Computed values

formula, symmetry, system, functional, remark, ionization potential (IP) [eV], measured
LiBeAs(1 0 0), P4/nmm, 5.6 Å film, PBE, -, 4.24, -
SnS2, -, sheet, revPBE+D3(BJ), -, 6.60, -
NaNO2, Imm2, "(110) surface, 5.9 Å film", r2SCAN, -, 6.08, -
AgGaSeTe, P3m1, "(11-20) surface, 5.8 Å film", PBE+D3(BJ), -, 5.30, -
alpha-germanium selenide, -, "2D sheet, 3 layers", HSE06, -, 4.86, "GeSe (orthorhombic layered, Pnma): ionisation energy 5.48 eV (XPS)"
MgZnO₂(112̄0), P3m1, 8.2 Å film, HSE03, -, 6.57, -
SrCd2P2, -, "(0001) film, about 15 Å thick (on the ordered crystal's own axes), with Pb for the outermost Cd", PBEsol, -, 3.55, -
GaAlP₂(112̄0), P3m1, 3.8 Å film, PBE, -, 5.89, -
2H-lead iodide, P3̄m1, "2D sheet, 1 layer", PBE0@PBE, -, 7.24, -
AlGaAs₂(0 1 0), Cm, 9.9 Å film, PBE, -, 5.26, -
Ga₅AsSb₄(1 0 0), Imm2, 8.7 Å film, WC, -, 4.55, -
pyrite-type zinc diselenide(1 1 0), -, 9.0 Å film, PBE, -, 5.22, -
beta-tin nitride(0001), -, 8.6 Å film, PBEsol, -, 5.79, Sn3N4 (Fd-3m): ionisation energy 5.9 eV (film)
Ga₂Al₂P₃As(0 1 0), Cm, 3.9 Å film, PBEsol, -, 5.67, -
Janus PtSSe, -, "2D sheet, 1 layer", LDA, doubtful, 6.53, -
LiAgF₂(1 0 0), Pmn2₁, 9.4 Å film, SCAN, -, 6.24, -
ScAlN₂(112̄0), R3m, 8.2 Å film, HSE06, -, 4.79, -
bismuth telluride (Bi₂Te₃), R3̄m, "2D sheet, 3 layers", PBE+D3(BJ), -, 4.89, Bi2Te3 (R-3m): ionisation energy 5.3 eV (photoemission threshold)
Cd3SeS2, Imm2, "(100) surface, 10.4 Å film", r2SCAN, -, 6.12, -
Ga2AlAs3, P3m1, "(11-20) surface, 8.0 Å film", LDA, -, 5.15, -
In₃As₂Sb(1 0 0), I4̄m2, 8.9 Å film, PBEsol, -, 4.70, -
CdBiS2Cl, Pnma, "(001) surface, 18.8 Å film", LDA, -, 5.28, -
TlAlSSe(112̄0), R3m, 3.7 Å film, PBEsol, -, 5.83, -
alumina (Al₂O₃), -, "(0001)-oriented slab, about 9 Å thick, with In for the outermost Al", r2SCAN, -, 4.66, -